r2SCAN+SOC predicts that B substituting for C (next to 6 Nb) in TaNb2MoC2 (space group P3m1) (1 in 8) has a DOS within ~0.4 eV of E<sub>F</sub> of 0.346 states/eV per atom.

WC predicts that paramelaconite (Cu<sub>4</sub>O<sub>3</sub>) has a DOS within ~0.4 eV of E<sub>F</sub> of 0.455 states/eV per atom, a spin polarization near the Fermi level of 3.54 % and a maximum local spin moment of 0.231 Bohr magnetons. Experiment gives Cu4O3 (I41/amd) an ordered moment of 0.46 μB (single crystal, for Cu, single-crystal neutron diffraction).